Simulation summary

When tetragonal TlInSe2 (I4/mcm) (on the r2SCAN+rVV10 structure) is calculated with r2SCAN0, the computed Eg^dir is 1.99 eV. When it is measured, the smallest direct gap is 1.36 eV (TlSe type, single crystal, forbidden direct transition, extrapolated to zero pressure, optical absorption).
We ran revPBE on monoclinic ZnNa2Ge2S6 (Cc) (remark: it relaxed far from the starting structure) and found that its lattice parameter a is 7.682 Å, its unit cell dimension b is 12.709 Å, its c-axis length is 12.054 Å and its angle between the a and c axes is 104.22 °.
When gamma-trisilicon tetranitride (Fd-3m) is calculated with r²SCAN, the E_f is -1.12 eV per atom. In experiments on it, the formation enthalpy is -776 kJ/mol (powder, oxide melt drop solution calorimetry).
When cubic Mo (molybdenum) (Im-3m) is calculated with PBE+D3, the magnetic moment is 0.00 μB per atom.
We ran MS2 on tetragonal ZrSiS (zirconium silicon sulfide) (P4/nmm) and found that its C33 is 225 GPa, its C44 is 93.9 GPa and its C66 is 133 GPa.
When corundum-type vanadium trioxide (R-3c) is calculated with AM05, the shear modulus (isotropic average) is 121 GPa, the isotropic modulus of elasticity E is 312 GPa, the Poisson coefficient ν in the isotropic approximation is 0.292, the C11 is 361 GPa, the C12 is 159 GPa and the C13 is 201 GPa. As measured, it has a shear modulus of 80.18 GPa (α-Al2O3 type (trigonal), single crystal, 273 K, Hill average, ultrasonic pulse), a Poisson's ratio of 0.294 (α-Al2O3 type (trigonal), single crystal, 298 K, Hill average, ultrasonic pulse), a C11 of 256 GPa (high-temperature metallic phase, 273 K), a C12 of 71 GPa (trigonal, single crystal, 293 K, ultrasonic) and a C13 of 148 GPa (trigonal, single crystal, 293 K, ultrasonic).
We ran PBE+D3 on CsCl-type zirconium cobalt and found that its spin moment per Zr atom is 0.06 μB and its spin moment per Co atom is 0.95 μB.
We ran r²SCAN on vacancy-ordered double perovskite Rb2TeBr6 (Fm-3m) and found that its computed energy band gap is 2.14 eV. In experiments on it, the band gap is 2.19 eV (experimental optical value tabulated in a review).
When ZnTe (F-43m) is calculated with optB88-vdW, the E_f is -0.46 eV per atom. Experiment gives ZnTe (F-43m) a formation enthalpy of -28.1 kcal/mol (298 K).
We ran r2SCAN+rVV10 on hexagonal Ti2CS (P63/mmc) and found that its E_f is -1.47 eV per atom.
When hexagonal Pt2B (P63/mmc) is calculated with SCAN, the magnetic moment is 0.00 μB per atom.
We ran r²SCAN on 211 MAX phase AlTa2C and found that its C33 is 350 GPa, its C44 is 162 GPa and its C66 is 112 GPa.